compound	symmetry	functional	remark	result	measured
C15 NbCr2	Fd-3m	revPBE+D3	-	unit cell dimension a 6.846 Å	a = 6.99 Å (MgCu2 type)
C11b molybdenum disilicide	-	DFT (PBEsol)	-	unit cell dimension a 3.192 Å; unit-cell parameter c 7.823 Å	a = 3.2, c = 7.861 Å (tetragonal CaC2 type)
terbium diboride (TbB2)	#191	vdW-DF3-opt2	-	unit cell dimension a 3.285 Å; unit-cell parameter c 3.887 Å	a = 3.29, c = 3.878 Å (AlB2 type)
Zn3P2S8	#118	revTPSS	-	unit cell dimension a 7.868 Å; unit-cell parameter c 9.021 Å	a = 7.823, c = 9.053 Å (diffraction)
α-Fe2O3	R-3c	BEEF-vdW	-	unit cell dimension a 5.056 Å; unit-cell parameter c 13.951 Å	a = 5.038, c = 13.78 Å (α (hematite), powder, X-ray diffraction)
lawsonite (CaAl2Si2O7(OH)2·H2O)	#63	r²SCAN+rVV10	-	unit cell dimension a 5.802 Å; unit-cell parameter b 8.793 Å; unit-cell parameter c 13.111 Å	a = 5.854, b = 8.797, c = 13.139 Å (diffraction, on the paper's own axes)
Pd3Pb	Pm-3m	HSE06+D3	-	unit cell dimension a 3.990 Å	a = 4.02 Å (synthetic)
calcium carbide (CaC2)	#139	r²SCANh	-	unit cell dimension a 3.868 Å; unit-cell parameter c 6.391 Å	a = 3.87, c = 6.37 Å (C11 tetragonal)
Ba4Cu3Ge20 clathrate	-	BLYP	-	unit cell dimension a 11.068 Å	a = 10.676 Å (diffraction)
cotunnite-type barium hydride	-	r²SCAN+rVV10	-	unit cell dimension a 6.738 Å; unit-cell parameter b 4.133 Å; unit-cell parameter c 7.821 Å	a = 6.782, b = 4.16, c = 7.843 Å (orthorhombic cotunnite-type, 298 K, Pnma setting, neutron powder diffraction, on the paper's own axes)
gold(III) chloride (AuCl3)	#14	DFT (PBE)	it relaxed far from the starting structure	unit cell dimension a 7.077 Å; unit-cell parameter b 11.934 Å; unit-cell parameter c 7.237 Å; β 116.67 °	a = 6.57, b = 11.04, c = 6.44 Å (X-ray cell quoted from Acta Cryst. 11, on the paper's own axes)
tellurium tetraiodide (TeI4)	#141	DFT (PBE)	-	unit cell dimension a 18.260 Å; unit-cell parameter c 12.274 Å	a = 16.12, c = 11.2 Å (tetragonal, X-ray diffraction)
Heusler Pd2HfIn	-	revPBE	-	unit cell dimension a 6.639 Å	a = 6.53 Å (L2_1 Heusler, polycrystal, powder XRD)
RbBO2	R-3c	BEEF-vdW	-	unit cell dimension a 13.455 Å; unit-cell parameter c 7.967 Å	a = 13.21, c = 7.78 Å
Lu5In3	#193	optB86b-vdW	-	unit cell dimension a 8.791 Å; unit-cell parameter c 6.297 Å	-
antimony sulfobromide (SbSBr)	#62	SCAN	-	unit cell dimension a 8.431 Å; unit-cell parameter b 3.961 Å; unit-cell parameter c 10.008 Å	a = 8.2, b = 3.95, c = 9.7 Å (diffraction, on the paper's own axes)
C15 ScCo2	-	DFT (PBEsol)	-	unit cell dimension a 6.745 Å	a = 6.928 Å (MgCu2 type)
wolframite-type indium tantalate	-	r²SCAN+rVV10	-	unit cell dimension a 4.832 Å; unit-cell parameter b 5.779 Å; unit-cell parameter c 5.154 Å; β 91.30 °	a = 4.829, b = 5.779, c = 5.159 Å (powder XRD, on the paper's own axes)
RbSc(SeO3)2	#186	vdW-DF-cx	-	unit cell dimension a 5.646 Å; unit-cell parameter c 11.886 Å	a = 5.593, c = 12.233 Å (298 K, diffraction)
trigonal antimony triiodide	-	MS2	-	unit cell dimension a 7.541 Å; unit-cell parameter c 21.697 Å	a = 7.5, c = 20.93 Å (DO5)
inverse Heusler Fe2CoSi	-	DFT (PBEsol)	-	unit cell dimension a 5.535 Å	a = 5.64 Å (polycrystal, 295 K, powder X-ray diffraction)
calcite-type magnesium carbonate	-	DFT (PBEsol)	-	unit cell dimension a 4.650 Å; unit-cell parameter c 14.946 Å	a = 4.633, c = 15.016 Å (magnesite, synthetic)
tantalum trichloride (TaCl3)	#12	AM05	it relaxed far from the starting structure	unit cell dimension a 6.189 Å; unit-cell parameter b 9.782 Å; unit-cell parameter c 9.749 Å; β 100.58 °	-
Ti2AlN MAX phase	-	SCAN	-	unit cell dimension a 2.974 Å; unit-cell parameter c 13.574 Å	a = 2.989, c = 13.614 Å (H phase, 298 K)